Calculations on the (11-23) surface of HgCd4Te5 (R3m) with r2SCAN yield a specific surface energy of 0.3 J/m^2. Calculations on orthorhombic CuPrSrSe₃ (Pnma, orthorhombic) with a search for surface states (r2SCAN) (remark: may differ on a face or cut of like energy; 4f levels left out) yield a calculated band gap narrowing due to unoccupied surface states of 0.00 eV, a calculated extension of filled surface states into the gap from the valence band edge of 0.80 eV and a calculated combined extension of occupied and unoccupied surface states into the gap of 0.80 eV. Calculations on the (20-21) surface of Sc3GeN2 (P63/mmc) with r2SCAN+rVV10 yield a specific surface energy of 1.8 J/m^2. With r2SCAN+rVV10, we obtain for rhombohedral NaGe₃SbTe₅ (R3m, rhombohedral) a bulk elastic modulus of 39 GPa. With the study of adsorption in BEEF-vdW (on RPBE's structures), we obtain for the (210) face of orthorhombic SnMgPr (Pnma, orthorhombic) a Bayesian error estimate σ for the adsorption energy of hydrogen (BEEF-vdW) of 0.14 eV, a standard deviation σ_BEEF of the binding energy of adsorbed CO of 0.18 eV and a BEEF-vdW error estimate for the adsorption energy of H relative to that of CO of 0.10 eV. Calculations on cubic HfPbO₃ with G0W0 from r2SCAN yield a bandgap calculated with G0W0 of 3.72 eV. As measured, HfPbO3 (perovskite, Pbam) has a band gap of 3.4 eV (optical measurement). With r2SCAN, we obtain for cubic GaCo₃ (Fm-3m, cubic) a net magnetization of 1.3 μ_B/atom. With r2SCAN, we obtain for the (116) surface of HfNi2Al5 (I4/mmm) (no spin) a specific surface energy of 1.8 J/m^2. With r2SCAN, we obtain for thortveitite-type Mg₂As₂O₇ a mass per unit volume of 3.98 g cm⁻³, a ΔE vs. competing phases of 1 meV per atom and a crystal binding energy relative to isolated atoms of 4.66 eV per atom. Experiment gives it a density of 3.982 g/cm³ (thortveitite type, directly measured density). Calculations on double perovskite TaYSr₂O₆ with r2SCAN yield a volume per atom of 14 A^3/atom. When it is measured, the volume is 14.04 Å³/atom (293 K, diffraction). Calculations on trigonal Nb₇TaTi₈La₈Ba₁₂O₆₀ (P3m1, trigonal) with r2SCAN yield a net magnetization of 0.0 μ_B/atom. Calculations on MgZn4S5 (I-4) with r2SCAN yield an E_form of -1.1 eV per atom. With r2SCAN, we obtain for the (30-32) face of hexagonal Ir₃Ru₃Ce₂B₄ (P6/mmm, hexagonal) a specific surface energy of 2.4 J/m^2. With r2SCAN+U, we obtain for orthorhombic V₇OsSr₁₆O₃₂ (Pmmm, orthorhombic) an E_form of -2.9 eV per atom. Calculations on tetragonal perovskite TiPbO₃ with PBEsol yield a volume per atom of 13 A^3/atom. When TiPbO3 (P4mm) is measured, the volume is 12.63 Å³/atom (diffraction). With r2SCAN, we obtain for the (101) face of orthorhombic Nd₂BaS₄ (Pnma, orthorhombic) a specific surface energy of 0.7 J/m^2. With r2SCAN+rVV10, we obtain for the N interstitial (Nᵢ) in cubic ZnCd₇Te₈ (F-43m, cubic) a single-atom nitrogen binding energy in the host of -3.32 eV, a relaxation volume Ω_rel of an interstitial nitrogen atom of 9.4 Å³ and a change in the cell's net magnetic moment due to a single nitrogen interstitial of 1 Bohr magnetons. Calculations on the (100) face of triclinic TiCuF₆ (P-1, triclinic) with r2SCAN+U+rVV10 yield a specific surface energy of 0.5 J/m^2. With r2SCAN, we obtain for rhombohedral Ga₂Ta₅C₃ (R-3m, rhombohedral) a net magnetization of 0.0 μ_B/atom. With r2SCAN, we obtain for hexagonal Fe₅Si₃ (P6₃/mcm, hexagonal) a net magnetization of 0.0 μ_B/atom. Experimentally, Fe5Si3 (P63/mcm) has a saturation moment per atom of 0.606 μB (D8_8 (Mn5Si3 type), 0 K). With r2SCAN, we obtain for a dilute W solute in AlHf4N3 (P63/mmc) an enthalpy of solution of W of 1.50 eV, a solution energy of W referenced to its chemical potential at saturation of 1.53 eV and a ΔV_rel(W) of 0.6 Å³. Calculations on the (0001) face of rhombohedral Cu₃Li₂Si (R-3m, rhombohedral) (slab: large) with RPBE yield a H adsorption energy (RPBE) of -0.251 eV. With DD-r2SCANH with spin-orbit coupling, we obtain for orthorhombic NbCu₂KSe₄ (Ama2, orthorhombic) a bandgap difference (lowest direct − fundamental, DD-r2SCANH) of 0.00 eV. Calculations on the (301) face of tetragonal Ni₅Co₄ (I4/mmm, tetragonal) with r2SCAN yield a workfunction of 5.0 eV.